CaHgO2 [R-3m], +3% uniaxial strain along [11-20] by HSE -> unit-cell parameter c 18.69 Å, ρ 6.316 g/cm³, average distance from each atom to its closest neighbor 2.075 Å, shortest Ca–neighbor distance in the first coordination shell 2.374 Å, longest Ca–neighbour distance in the first coordination sphere 2.404 Å, ⟨ε_⊥⟩ -0.650 %
In2TeMoO8 [Cmmm, No. 65] by HSE -> computed lowest direct band-gap energy E_dir 1.518 eV, direction-averaged hole mass m_h (harmonic mean) 0.605 m₀
Co2EuGe2 [I4/mmm, No. 139] by GGA-PBEsol -> ρ 8.657 g/cm³, average distance from each atom to its closest neighbor 2.469 Å, lattice parameter a 3.936 Å, unit-cell parameter c 10.28 Å, mean bond length between the Eu site and its 22 nearest neighbours 3.362 Å; vs measured: a = 4.04, c = 10.47 Å (ThCr2Si2-type tetragonal, 300 K, powder x-ray diffraction)
Ba2Mg [I4/mmm] by HSE -> mean density of states in a window of roughly ±0.2 eV centred on E_F 0.972 states/eV per atom, average Fermi velocity 4.201 10⁵ m/s, Voigt–Reuss–Hill shear modulus 8.29 GPa, Young's modulus E in the Hill approximation 20.27 GPa, elastic modulus C11 21.22 GPa, elastic modulus C12 7.92 GPa